Computed values

formula	symmetry	case	theory	result	measured
ceria (CeO2)	-	-	WC	calculated largest spacing between adjacent energy levels near the Fermi level 1.906 eV; calculated energy gap between occupied and unoccupied states 1.906 eV	band gap = 3.15 eV
tetragonal HfZrSi2O8	I-4	-	HSE06	calculated largest spacing between adjacent energy levels near the Fermi level 6.012 eV; calculated energy gap between occupied and unoccupied states 6.012 eV	-
trigonal Li2PbMgP2O8	P-3	-	HSE06@PBE	calculated largest spacing between adjacent energy levels near the Fermi level 6.478 eV; calculated energy gap between occupied and unoccupied states 6.478 eV	-
monoclinic WSSe	Pm	Cl_S center (site 4 of 4), 25% Cl	rev-vdW-DF2	calculated largest spacing between adjacent energy levels near the Fermi level 0.329 eV; calculated energy gap between occupied and unoccupied states 0.000 eV	WSSe (P3m1): optical gap = 1.89 eV (film, 1 layer, 4 K, reflectance contrast and photoluminescence)
monoclinic Sc3InN4	P2/c	-	r²SCAN	calculated largest spacing between adjacent energy levels near the Fermi level 1.494 eV; calculated energy gap between occupied and unoccupied states 1.494 eV	-
trigonal InGa3Se3S	P3m1	V_S⁰ center, under +2% of biaxial strain in the (0001) plane (on the ordered crystal's own axes), 32-atom cell	HSE06@PBE	calculated largest spacing between adjacent energy levels near the Fermi level 0.583 eV; calculated energy gap between occupied and unoccupied states 0.443 eV	-
spinel ZnIn2O4	Fd-3m	neutral Zn vacancy, 28-atom cell	GGA-PBE	calculated largest spacing between adjacent energy levels near the Fermi level 1.462 eV; calculated energy gap between occupied and unoccupied states 0.000 eV	-
beta-Si3N4	P6_3/m	N_i⁰ center, 28-atom cell	HSE06	calculated largest spacing between adjacent energy levels near the Fermi level 2.771 eV; calculated energy gap between occupied and unoccupied states 2.363 eV; total magnetization of the cell 1 Bohr magnetons; largest on-site spin moment 0.532 Bohr magnetons	undoped Si3N4 (amorphous): band gap = 5.0 eV (298 K)